First-principles data

| formula | space group | case | functional | remark | result | expt. |
|---|---|---|---|---|---|---|
| B2 YMg | Pm-3m | - | DFT (PBE) | - | formation energy -0.11 eV atom⁻¹ | formation enthalpy -25.3 kJ/mol (by calorimetry) |
| zinc-blende ZnTe | - | -1% (110) biaxial strain | PBEsol+D3(BJ) | - | conduction-band effective mass 0.10 m_e | unstrained ZnTe (cubic (Td), F-43m): electron mass 0.12 m_e (single crystal) |
| B2NP | P3m1 | - | PBEsol on HSE06 bands + spin-orbit coupling | doubtful | 300 K electron mobility averaged over x, y and z 473.0 cm² V⁻¹ s⁻¹; basal-plane electron mobility at room temperature 357.8 cm² V⁻¹ s⁻¹; electron mobility along the c axis at room temperature 703.5 cm² V⁻¹ s⁻¹; electron mobility μ_e in the loading direction at room temperature 357.8 cm² V⁻¹ s⁻¹; average electron mobility perpendicular to the stress at room temperature 530.6 cm² V⁻¹ s⁻¹; hole mobility at room temperature averaged over x, y and z 449.9 cm² V⁻¹ s⁻¹ | - |
| L12 Ni3Ge | - | under 8 GPa | DFT (PBE) | doubtful | electronic DOS in a window of about ±0.2 eV centered on the Fermi energy 0.460 states/eV per atom | - |
| InAlP2 | #115 | +0.8% (100) biaxial strain | DFT (PBEsol) | - | length of lattice vector c 5.711 Å; density ρ 3.679 g/cm3; average nearest-neighbor distance 2.427 Å; distance from phosphorus to the closest atom in its first coordination shell 2.388 Å; distance from phosphorus to the furthest atom in its first coordination sphere 2.540 Å; ε_⊥ (normal to the (100) plane) -0.537 % | - |
| C15 LuNi2 | - | - | DFT (PBEsol) | - | unit-cell edge length a 6.965 Å; density ρ 11.50 g/cm3; average nearest-neighbor distance 2.604 Å | a = 7.083 Å (diffraction) |
| BeCu2S2 | #139 | - | DFT (PBEsol) | without LO-TO splitting | top zone-centre optical mode 316 1/cm | - |
| NiCoSi2 | #123 | - | DFT-LDA | - | formation energy -0.47 eV atom⁻¹ | - |
| Ruddlesden-Popper distrontium titanate | #139 | under 8 GPa | rigid-ion Morse (force field) | - | cell volume per atom 13.1 Å^3/atom | Sr2TiO4 (I4/mmm) at ambient pressure: volume 13.58 Å³/atom (diffraction) |
| cubic boron monoarsenide | - | uniaxial strain ∥ [001]: +1.6% | r2SCAN meta-GGA | - | strain energy per atom 2.740 meV per atom; σ (uniaxial, tension positive) 4.257 GPa | - |
| TiSiC2 | #160 | - | DFT (PBE) | doubtful: it includes the strain energy of another functional's geometry | formation energy 0.23 eV atom⁻¹ | - |
| Ti2AgAl | #139 | - | DFT (PBEsol) | - | density ρ 5.974 g/cm3; average nearest-neighbor distance 2.781 Å; unit-cell edge length a 3.934 Å; length of lattice vector c 8.284 Å; average of the 12 shortest interatomic distances from the Ag site 2.831 Å | - |